tetragonal SrAgNiAs2 [I-4m2], biaxial ε∥ = -1%, (001) plane
functional: PBEsol
lattice constant a: 4.212 Å
length of lattice vector c: 10.72 Å
ρ_calc: 7.053 g/cc
mean nearest-neighbour distance: 2.663 Å
shortest bond length from Sr to its first coordination sphere: 3.252 Å
distance from strontium to the furthest atom in its first coordination sphere: 3.409 Å

hexagonal Sr3Cr2WO9 [P63/mmc]
functional: PBE+U
atomic volume: 12.9 Å³/atom

trigonal Cd2ZnSeTe2 [P3m1], biaxial ε∥ = +0.8%, (10-10) plane
functional: PBEsol
atomic volume: 30.3 Å³/atom

tetragonal MnFePtNi9 [P4mm]
functional: PBE
atomic volume: 11.6 Å³/atom

GeSi5 [P3m1], at 1 GPa
functional: PBE
remark: without LO-TO splitting
highest phonon wavenumber at q = 0 (without LO–TO splitting): 499 1/cm

spinel Mn2TiO4 [Fd-3m]
functional: PET-OMat-S (machine-learned potential)
remark: not the ground state
atomic volume: 12.0 Å³/atom
experiment: volume = 11.67 Å³/atom (diffraction)

SrSnTi2O6 [P4/mmm]
functional: PBEsol
remark: without LO-TO splitting
highest phonon wavenumber at q = 0 (without LO–TO splitting): 730 1/cm

orthorhombic CaSrTi2O6 [Pmm2], under uniaxial strain of +2.25% in the [100] direction
functional: PBE
strain energy per atom: 3.749 meV atom⁻¹
σ (uniaxial, tension positive): 4.437 GPa

rhombohedral PbLa2TiO6 [R-3]
functional: SevenNet-l3i5 (machine-learned potential)
lowest ω_opt(Γ) (< 0 if imaginary): 62.60 1/cm

orthorhombic Ba3HfTi2O9 [Amm2], under uniaxial strain of -2.4% in the [001] direction
functional: SevenNet-l3i5+D3(BJ) (machine-learned potential)
strain energy per atom: 4.709 meV atom⁻¹
σ (uniaxial, tension positive): -4.688 GPa

orthorhombic Mg2SnS3 [Immm]
functional: r2SCAN
lowest ω_opt(Γ) (< 0 if imaginary): 67.33 1/cm
⟨ε∞⟩: 9.426
zero-frequency electronic refractive index (directional average): 3.070

orthorhombic Ti2NBr [Pmm2]
functional: MS2
remark: doubtful: it includes the strain energy of another functional's geometry
formation energy per atom: -0.90 eV atom⁻¹